First-principles data

- MgIn (space group P4/mmm): PET-OMat-S (machine-learned potential) (remark: doubtful: it relaxed to a cell whose proportions differ from the given one's by over 8%; without LO-TO splitting) maximum zone-center phonon frequency (no LO-TO splitting) 187 cm^-1
- cobalt chloride, isolated sheet, +2% in-plane uniaxial strain perpendicular to the shortest lattice vector, other dimensions fixed: MACE-MPA-0 (machine-learned potential) (remark: without LO-TO splitting) maximum zone-center phonon frequency (no LO-TO splitting) 217 cm^-1
- scandium nitride (space group P63mc, No. 186), constrained to the GaN lattice: DFT (PBEsol) (remark: doubtful; without LO-TO splitting) maximum zone-center phonon frequency (no LO-TO splitting) 724 cm^-1 [expt.: ScN (Fm-3m): highest zone-centre phonon 340.7 cm⁻¹ (film, spectroscopic ellipsometry)]
- Pt4GeSi3 (space group P21, No. 4): PET-OMat-S (machine-learned potential) (remark: without LO-TO splitting) maximum zone-center phonon frequency (no LO-TO splitting) 394 cm^-1
- CdI2, sheet: DFT (r2SCAN) (remark: without LO-TO splitting) maximum zone-center phonon frequency (no LO-TO splitting) 168 cm^-1
- laurite (ruthenium disulfide), P = 9 GPa: DFT (PBEsol) (remark: without LO-TO splitting) maximum zone-center phonon frequency (no LO-TO splitting) 466 cm^-1
- TiWAl6 (space group P4/mmm, No. 123): EAM (force field) (remark: doubtful: it relaxed to a cell whose proportions differ from the given one's by over 8%; without LO-TO splitting) maximum zone-center phonon frequency (no LO-TO splitting) 286 cm^-1
- BaSrHf2O6 (space group Amm2): DFT (PBEsol) (remark: without LO-TO splitting) maximum zone-center phonon frequency (no LO-TO splitting) 775 cm^-1
- Rb3BrI2 (space group P-3m1): MACE-MPA-0 (machine-learned potential) (remark: without LO-TO splitting) maximum zone-center phonon frequency (no LO-TO splitting) 100 cm^-1
- Sc2AlN3 (space group P-3m1, No. 164), uniaxial strain ε = +0.8% along [0001]: CHGNet 0.3.0+D3(BJ) (machine-learned potential) (remark: without LO-TO splitting) maximum zone-center phonon frequency (no LO-TO splitting) 671 cm^-1
- K4P3Cl3 (space group Cm): PET-OMAD-S (machine-learned potential) (remark: doubtful: it relaxed to a cell whose proportions differ from the given one's by over 8%; without LO-TO splitting) maximum zone-center phonon frequency (no LO-TO splitting) 813 cm^-1
- Co4OsN4 (space group P-43m, No. 215): PET-OMat-S (machine-learned potential) (remark: without LO-TO splitting) maximum zone-center phonon frequency (no LO-TO splitting) 688 cm^-1